DFT results

We ran r2SCAN meta-GGA on Rh1 Ta2 Zn1 [P4/mmm, #123] and found that its V/N is 16 Å3/atom. We ran r²SCAN+U on Ba1 Cl6 Ni2 [P21/c, #14] and found that its V/N is 25 Å3/atom. When Pt2IrO6 [Pmn21] is calculated with r2SCAN meta-GGA, the V/N is 11 Å3/atom. We ran r2SCAN meta-GGA on AlGe3N5 [C2/m] and found that its V/N is 12 Å3/atom. When La2 Na2 O12 Ti1 V3 [R32, #155] is calculated with r2SCAN meta-GGA, the V/N is 11 Å3/atom. When Cd5 K1 Ti1 [P4/nmm, #129] is calculated with r2SCAN meta-GGA, the V/N is 25 Å3/atom. When Ba2LuO3(O2) [C2/m] is calculated with r2SCAN meta-GGA, the V/N is 16 Å3/atom. We ran r2SCAN meta-GGA on Co1 Fe1 Si1 Ti2 [P4/nmm, #129] and found that its V/N is 13 Å3/atom. When La3Au5Si2 [P4/mmm] is calculated with r2SCAN meta-GGA, the V/N is 24 Å3/atom. We ran r²SCAN+rVV10 on Al2 As4 Be1 Ge2 [P-421m, #113] and found that its V/N is 21 Å3/atom. When ZnSiO2 [R-3m] is calculated with r2SCAN meta-GGA, the V/N is 12 Å3/atom. When Mg4Si2O7(OH)2·H2O [Imm2, #44] is calculated with r²SCAN+rVV10, the V/N is 11 Å3/atom. We ran r²SCAN+rVV10 on Ir2MoO7 [P42/mmc] and found that its V/N is 13 Å3/atom. We ran r2SCAN meta-GGA on La2YRuO6 [P21/c] and found that its V/N is 14 Å3/atom. When Ag1 Bi2 Rb1 Sn1 [Pnma, #62] (without spin polarization) is calculated with r2SCAN meta-GGA, the V/N is 36 Å3/atom. We ran HSE06 hybrid DFT on Na2 S5 [Pnma, #62] and found that its V/N is 25 Å3/atom. In experiments on Na2 S5 (Pnma), the volume is 23.19 Å³/atom (diffraction). We ran r2SCAN meta-GGA on Mo3 Te16 Ti7 [Cm, #8] and found that its V/N is 26 Å3/atom. We ran r2SCAN meta-GGA on K4FeTe3 [Cc] and found that its V/N is 40 Å3/atom. When Cr1 O3 V1 [Ibca, #73] is calculated with r²SCAN+U, the V/N is 10 Å3/atom. We ran r2SCAN meta-GGA on Sc5C2 [C2/m] and found that its V/N is 19 Å3/atom. We ran r2SCAN meta-GGA on Cs3Cu2Br9 [R-3c] and found that its V/N is 34 Å3/atom. When ScRh2As2 [I4/mmm] is calculated with r2SCAN meta-GGA, the V/N is 17 Å3/atom. We ran r²SCAN+U on Fe1 Li1 O7 P2 [C2, #5] and found that its V/N is 12 Å3/atom. Measurements on Fe1 Li1 O7 P2 (P21) find a volume of 11.60 Å³/atom (diffraction). When Bi2 La1 O6 Sc1 [I4mm, #107] is calculated with r²SCAN+rVV10, the V/N is 15 Å3/atom. We ran r2SCAN meta-GGA on orthorhombic NiGe [Pnma] and found that its V/N is 13 Å3/atom. When NiGe (Pnma) is measured, the volume is 13.40 Å³/atom (diffraction). When O6 Ti1 V1 Zr1 [Pca21, #29] is calculated with r²SCAN+U, the V/N is 11 Å3/atom. When Al2 Hg1 Nb2 Si2 Zn2 [Cmcm, #63] is calculated with r2SCAN meta-GGA, the V/N is 16 Å3/atom. When LuOs2Sn [Fm-3m] is calculated with r2SCAN meta-GGA, the V/N is 17 Å3/atom. We ran r2SCAN meta-GGA on Ir1 Ni1 Pd1 Ru1 Y1 Zn1 [Pm, #6] and found that its V/N is 16 Å3/atom. When Mo1 N5 Nb1 Zr1 [C2/m, #12] is calculated with r2SCAN meta-GGA, the V/N is 13 Å3/atom. When Hf2Mo2N [Pmmm] is calculated with r2SCAN meta-GGA, the V/N is 15 Å3/atom. We ran r²SCAN+U+rVV10 on BiNi2AlO6 [P21/c] and found that its V/N is 10 Å3/atom.